First-principles data

PBEsol run on Ru2Ti3 (I4/mmm, No. 139) finished: heat of formation = -0.64 eV atom⁻¹
PBEsol run on LiPdGa2 (Fm-3m, No. 225) finished: single-crystal elastic constant C44 = 70.95 GPa, Hill-averaged Poisson ratio = 0.349
PET-OMAD-S (machine-learned potential) run on InBP2 (P-4m2, No. 115) finished: single-crystal elastic constant C44 = 76.26 GPa, Hill-averaged Poisson ratio = 0.268, Vickers hardness (empirical model) = 8.329 GPa, aggregate compressional wave velocity VP = 6.258 km/s, S-wave velocity of the polycrystalline material = 3.524 km/s, Debye temperature from elastic wave velocities = 449.3 K
PET-OMAD-S (machine-learned potential) run on cubic Li2S, +1.5% shear strain between [110] and [001] finished: lowest zone-center optical phonon frequency (negative if imaginary) = 324.1 1/cm
PBE+D3(BJ) run on Ge3Si (P3m1), -3% biaxial strain in the (0001) plane finished: strain energy = 24.41 meV atom⁻¹, average of the two in-plane principal stresses (tension taken as positive) = -6.239 GPa
PBE run on GeO2 (Cc, No. 9) finished: V/N = 16.8 Å³/atom; vs observed: GeO2 (P42/mnm): volume 9.26 Å³/atom (diffraction)
PBEsol run on MoSb (P-6m2, No. 187) finished: in-plane ρ0 × λ (⊥ c) = 14.70 10⁻¹⁶ Ω m², c-axis resistivity scaling figure of merit (ρ0λ) = 13.72 10⁻¹⁶ Ω m²
PBE0@PBE run on frankdicksonite (BaF2) finished: theoretical band gap Eg = 9.72 eV; vs observed: band gap 10.5 eV